DFT results

Formula	Space group	Case	Functional	Result	measured
Ga₂InN₃	P6₃mc	(0001) plane strained biaxially by -1%	GFN1-xTB (tight binding)	V/N 14.1 A^3/atom	-
Mn₂LaSi₂	I4/mmm	-	PBEsol	net magnetization 0.68 Bohr magnetons per atom	net moment = 0.688 μB/atom (give or take 0.08, the ferromagnetic component of a canted order, at 3 K, by neutron diffraction, on a powder)